First-principles data

crystal  symmetry  case  method  remark  result  expt.
YAuO2  R-3m, rhombohedral  -  r2SCAN+rVV10  -  net spin moment 0.00 μB/atom  -
ZnMnCrO4  C2/c, monoclinic  -  DFT-r2SCAN  -  theoretical E_g (direct) 1.01 eV  -
Mn3RuSnSb3  C2/c, monoclinic  -  DFT-r2SCAN  -  largest atom-resolved magnetic moment 3.77 μ_B; saturation magnetic polarisation J_s 0.76 T; absolute value of the spin polarization at E_F 15 %; lowest energy among non-FM spin configurations, referenced to FM 51.8 meV per magnetic atom  -
CsKPdPo2  Pmmn, orthorhombic  -  DFT-r2SCAN  -  ΔH_f -0.80 eV per atom  -
Ba2Mn2CuAlP4  Pccm, orthorhombic  transition: Néel  r2SCAN fit to orders  -  θ_CW (fit to energies of magnetic configurations) -2548 K; width of the magnon spectrum from mapping the energies of magnetic orders onto a spin model 240 meV; magnon velocity from energy mapping 29.4 km s⁻¹  -
LuOsBeSi2  I-4m2  -  DFT-PBE  -  B_0 141 GPa  -
TaSbO4  C2/c, monoclinic  -  DFT-PBE  -  density 7.18 g/cm^3; energy relative to competing phases -28 meV/atom; cohesive energy (E_coh) 6.10 eV per atom  TaSbO4 (stibiotantalite, Pna21): density 7.5 g/cm³ (single crystal, specific gravity)
Na2(OH)I  C2/m, monoclinic  -  DFT-PBE  -  ΔH_f -1.28 eV per atom  -
Tm3O3(BO3)  R-3, rhombohedral  -  DFT-PBE  4f moments left out  net spin moment 0.00 μB/atom  -
LiMn3O4  Cmmm  -  DFT-r2SCAN  -  net spin moment 0.05 μB/atom  -
Bi2CoMnO6  P21/c  -  r2SCAN+U  -  density 8.82 g/cm^3; energy relative to competing phases 21 meV/atom  -
CsTl2Cl3  P-3m1, trigonal  -  DFT-PBE  -  net spin moment 0.00 μB/atom  -
Fe3CrO6  Pc  -  DFT-HSE06  -  ΔH_f -1.90 eV per atom  -
Y2B3C5  Amm2, orthorhombic  -  DFT-PBE  -  ΔH_f -0.26 eV per atom  -
Ba2Ru3In  R-3m, rhombohedral  -  DFT-r2SCAN  -  ΔH_f 0.26 eV per atom  -
CeZnPN  R-3m, rhombohedral  -  r2SCAN+rVV10  -  ΔH_f -1.20 eV per atom  -
chlorine monofluoride  P2_1/c, monoclinic  -  diffusion Monte Carlo on cohesion (with LDA's fixed nodes, against r2SCAN+rVV10)  -  ΔE_coh (DMC − DFT) -0.31 eV per atom  -
BeP2O5F2  I2_13, cubic  -  DFT-r2SCAN  -  net spin moment 0.00 μB/atom  -
RbCr2H5S  Amm2, orthorhombic  -  DFT-r2SCAN  -  theoretical bandgap energy 1.21 eV  -
Zn2SiS4  Pmn2_1, orthorhombic  -  the Wannier-Mott model (on r2SCAN's masses and permittivity)  -  excitonic binding energy E_B from the Mott–Wannier model 0.112 eV; Wannier exciton Bohr radius a_X 12.5 Å  -
LiPt2  Fd-3m, cubic  -  DFT-r2SCAN  -  average volume per atom 16.7 Å³ per atom  volume 18.29 Å³/atom (diffraction)
ZnMn2N2  I4/mmm, tetragonal  -  a learned potential, which relaxed it where DFT didn't  -  volume from machine-learning force field relaxation without DFT refinement 16.52 Å³ per atom; ΔE_f (MLIP-only relaxation) -0.096 eV per atom; E_hull (ML potential only, no DFT relaxation) 187 meV/atom  -
TlI  Fm-3m  -  DFT-r2SCAN  -  density 6.27 g/cm^3; energy relative to competing phases -321 meV/atom; cohesive energy (E_coh) 2.43 eV per atom  TlI (Cmcm): cohesive energy 2.1 eV per atom; TlI (α, rhombic, Cmcm): density 7.07 g/cm³ (293 K)
CsMgSb  P63/mmc  -  DFT-r2SCAN  -  net spin moment 0.00 μB/atom  -